| crystal | space group | system | experiment | theory | volume [Å³/atom] |
|---|---|---|---|---|---|
| Rb2AgBiBr6 | Fm-3m | - | - | r2SCAN meta-GGA | 35.9 |
| BaLaCrTiO6 | F-43m, cubic | - | - | r2SCAN+U | 12.2 |
| CsRbInGa2 | I4/mmm, tetragonal | - | - | r2SCAN meta-GGA | 34.2 |
| CoAuF6 | P-1, triclinic | - | - | r2SCAN+U | 13.7 |
| CaGe2F6 | C2/c, monoclinic | - | - | DFT (PBE) | 23.2 |
| NaBeP | P63/mmc, hexagonal | - | - | r2SCANh | 17.0 |
| Mn3Cu3GeAs2 | P-62m, hexagonal | - | - | r2SCAN meta-GGA | 14.8 |
| SrMnI4 | I41/a | - | - | r2SCAN+U+rVV10 | 38.9 |
| cinnabar (HgS) | - | - | volume = 23.55 Å³/atom (diffraction) | HSEsol | 23.9 |
| FrTlY2Te4 | P2/m, monoclinic | - | - | r2SCAN+rVV10 | 37.3 |
| Tl2LuInSe4 | I-42m, tetragonal | - | - | r2SCAN+rVV10 | 28.0 |
| Cu2S3 | P-1, triclinic | - | - | DFT (PBE) | 19.0 |
| BeGaBS4 | I-4, tetragonal | - | - | HSEsol | 16.5 |
| SrZn2 | P42/mmc | no spin | SrZn2 (Imma): volume = 24.28 Å³/atom (diffraction) | r2SCAN meta-GGA | 25.2 |
| Tl3CrTe3 | P63/m | - | - | r2SCAN meta-GGA | 35.0 |
| Mg2C3 | C2/m, monoclinic | - | - | r2SCAN meta-GGA | 10.8 |
| KAuS | Cmcm, orthorhombic | - | volume = 26.89 Å³/atom (diffraction) | DFT (PBE) | 29.8 |
| K2PdBi2 | Cmcm, orthorhombic | - | - | r2SCAN+rVV10 | 32.1 |
| LiCu3SeS | P21/m, monoclinic | - | - | r2SCAN meta-GGA | 19.5 |
| CmTlPb2Po4 | I-4m2 | - | - | r2SCAN meta-GGA | 37.0 |
| RbNaCrO4 | I-4, tetragonal | - | - | r2SCAN meta-GGA | 18.5 |
| Ti2Ta2GaC3 | P63/mmc | - | - | r2SCAN meta-GGA | 12.4 |
| Li2Ag5F12 | Pnnn, orthorhombic | - | - | r2SCAN meta-GGA | 13.5 |
| RbLi4GaO4 | C2221, orthorhombic | - | - | r2SCAN meta-GGA | 11.7 |